Y2ScInN4 (R-3m), +1% biaxial strain in the (10-10) plane
functional: PBE
volume: 13.7 Å³ per atom

ordered Hf₀.₅Zr₀.₅O₂ (Cm, #8)
functional: PBEsol
density: 6.376 g/cm³
mean distance to the nearest neighbour: 1.994 Å
lattice constant a: 13.14 Å
lattice constant b: 3.961 Å
lattice constant c: 6.989 Å
β of the conventional cell: 107.1 °

TaNbO5 (C2/m)
functional: PBEsol
volume: 13.8 Å³ per atom

In₅Ga₂NAs₆ (R3m, #160)
functional: GFN1-xTB (tight binding)
volume: 24.2 Å³ per atom

TiGa₂ (P6/mmm, #191)
functional: PBEsol
volume: 15.3 Å³ per atom

Hf2TiO6 (P-3m1), at 10 GPa
functional: PBE
calculated smallest direct gap: 2.181 eV

Fe3Pd (P-6m2)
functional: EAM (force field)
bulk modulus: 127 GPa

PbIrPAs (P3m1, #156), -1% biaxial strain in the (0001) plane
functional: PET-OMat-S (machine-learned potential)
volume: 24.5 Å³ per atom

AuBiTe2O8 (P2), at 8 GPa
functional: SevenNet-0 (machine-learned potential)
volume: 13.3 Å³ per atom

HfSiC₂ (R3m, #160), +2% biaxial strain in the (0001) plane
functional: PBEsol
energy relative to the unstrained cell: 10.40 meV/atom
mean in-plane stress, positive in tension: 6.237 GPa

PdPt₃SiGe₃ (Pm, #6), -0.8% biaxial strain in the (010) plane
functional: PBE
density of states within about 0.2 eV of the Fermi level: 0.267 states/eV per atom
energy relative to the unstrained cell: 1.256 meV/atom
mean in-plane stress, positive in tension: -1.504 GPa

Sb2Te3 (R-3m), +1% biaxial strain in the (0001) plane
functional: PET-MAD-S 1.6+D3(BJ) (machine-learned potential)
lowest optical phonon at the zone centre (negative if imaginary): 50.38 cm⁻¹

ordered Ge₀.₅Si₀.₅O₂ (Cmmm, #65), +1% uniaxial strain along [100]
functional: r2SCAN
calculated band gap: 3.92 eV

LaInN₂ (P4/mmm, #123), at 6 GPa
functional: PBEsol
density of states within about 0.2 eV of the Fermi level: 0.312 states/eV per atom
mean Fermi velocity: 3.153 10⁵ m/s

diamond-cubic Sn
functional: PBE+SOC
volume: 37.4 Å³ per atom
measured: volume 34.19 Å³/atom (diffraction)

Rb₄NiV₂O₆ (C2/m, #12)
functional: PBE+U
net magnetic moment: 0.31 μB per atom